DFT results

crystal	space group	theory	remark	E_form [eV per atom]	lab value
NiCr₄AgS₈	F-43m, no. 216	PET-OMat-S (machine-learned potential)	-	-0.58	-
TiBaS₃	C2/m, no. 12	r2SCAN	-	-1.97	-
ZrSe	Cmcm, no. 63	PBEsol	-	-1.42	-
Pd₃Zr	Pm-3m, no. 221	r2SCAN	-	-0.83	Pd3Zr (P63/mmc): formation enthalpy -338 kJ/mol
PtSn₂Se₆	P-3m1, no. 164	rev-vdW-DF2	-	-0.32	-
GaCu₂BSe₄	I-4, no. 82	PBEsol+D3(BJ)	-	-0.24	-
HfW3B4	Pmm2	GAM	-	-0.78	-
Al₂Ga₃N₃Sb₂	R3m, no. 160	LDA	doubtful: it includes the strain energy of another functional's geometry	-0.49	-
GaAg₃Ca	I4mm, no. 107	HSE06	-	-0.19	-
Ti2VMo9	Immm	HSE06	-	-0.09	-
Hg₂MgSSe₂	P3m1, no. 156	PET-OMat-S (machine-learned potential)	-	-0.41	-
PbMgS₂	P6₃mc, no. 186	LDA	-	-0.95	-
Hg₆SeTe₅	Pmm2, no. 25	PBEsol	-	-0.15	-
InZnPt₂Sr	I-4m2, no. 119	r2SCAN	-	-0.76	-
In₂Pd₄La	I4/mmm, no. 139	PBEsol	-	-0.69	-
In₃PAsSb	Cm, no. 8	LDA	doubtful: it includes the strain energy of another functional's geometry	-0.14	-
InLuKCsCl₆	R3, no. 146	PET-MAD-S 1.6 (machine-learned potential)	-	-2.17	-
TiZr₃P₂S₄	Pm, no. 6	MACE-MPA-0 (machine-learned potential)	doubtful: it includes the strain energy of another functional's geometry	-1.40	-
CdHg2MgTe4	I-4	r2SCAN	-	-0.50	-
GaAl₂InAs₂Sb₂	Pm, no. 6	LDA	doubtful: it includes the strain energy of another functional's geometry	-0.21	-
RuMoSi	I4mm, no. 107	optB88-vdW	-	-0.28	-
MgPdCuGa	F-43m	r2SCAN	-	-0.43	-
Ba2GaTaO6	Fm-3m	r²SCAN+D3(BJ)	-	-3.07	-
Sc₄SrBaS₄Se₄	C222, no. 21	PBEsol	-	-1.76	-
BiBaAsO₆	P312, no. 149	RPA@r²SCAN	-	-1.73	-
CaMgSe₂	R3m, no. 160	optB88-vdW	doubtful: it includes the strain energy of another functional's geometry	-1.57	-
K₃BP₂	C2/c, no. 15	PBEsol	-	-0.37	-
K4OBrI	I4mm	PBEsol	-	-1.48	-
Al₄MgSr	P6/mmm, no. 191	rVV10	-	-0.15	-
ZnSrO₂	P3₁21, no. 152	r²SCAN+D4	-	-2.33	-
Rb₂CsCl₃	P-3m1, no. 164	r2SCAN	-	-2.22	-
BiIn₂WO₈	Cmmm, no. 65	HSE06	-	-1.55	-